GaB5N6 in P-62m, #189 was studied in GFN1-xTB (tight binding) (remark: doubtful: it relaxed to a cell whose proportions differ from the given one's by over 8%), where its volume equals 10.6 Å³/atom.
Within DFT-PBEsol, NiPtFeMn in P4mm, #99 is found to have a density of 12.05 g/cm³, a mean distance to the nearest neighbour of 2.527 Å, a lattice constant a of 2.676 Å, a lattice constant c of 7.015 Å and a mean distance from the Pt site to its 12 nearest neighbours of 2.672 Å.
Al2GaN3 in P3m1, #156 (-0.5% (0001) biaxial strain) was studied in PET-OMAD-S (machine-learned potential), where its volume equals 10.7 Å³/atom.
rock-salt vanadium monoxide was studied in PET-MAD-S 1.6 (machine-learned potential) (remark: not the ground state), where its volume equals 9.0 Å³/atom. Measurements on VO (Fm-3m) find a volume of 8.74 Å³/atom (diffraction).
Within DFT-PBEsol, A-type lanthanum oxide (under biaxial strain of +2.25% in the (0001) plane, other dimensions fixed) is found to have a mean distance to the nearest neighbour of 2.463 Å, a shortest distance from La to its first shell of neighbours of 2.392 Å and a longest distance from La to its first shell of neighbours of 2.747 Å.
Zr3Si3N8 in P-6, #174 was studied in MACE-MPA-0 (machine-learned potential) (remark: without LO-TO splitting), where its highest zone-center phonon frequency equals 766 cm-1.
Within SevenNet-l3i5 (machine-learned potential), Ni2CoFeB2 in Fmm2, #42 (uniaxial strain ε = +2.4% along [010]) is found to have a volume of 8.9 Å³/atom.
TiMoN in I-4m2 was studied in DFT-PBEsol, where its formation energy equals -0.97 eV/atom.
LaNaPI in P4/mmm, #123 was studied in DFT-PBE, where its calculated smallest direct gap equals 0.331 eV.
GaB3N3P in Cm, #8 was studied in MACE-MPA-0+D3(BJ) (machine-learned potential), where its lowest optical phonon at the zone centre (negative if imaginary) equals 71.11 cm⁻¹.
Within DFT-PBEsol, MnMoTi2 in P2/m, #10 is found to have a density of states within about 0.2 eV of the Fermi level of 1.149 states/eV per atom and a mean Fermi velocity of 3.440 10⁵ m/s.
Gd2CuO4 (gadolinium cuprate) in I4/mmm, #139 (uniaxial strain ε = -1.5% along [001]) was studied in DFT-PBE, where its mean transverse strain equals 0.204 %.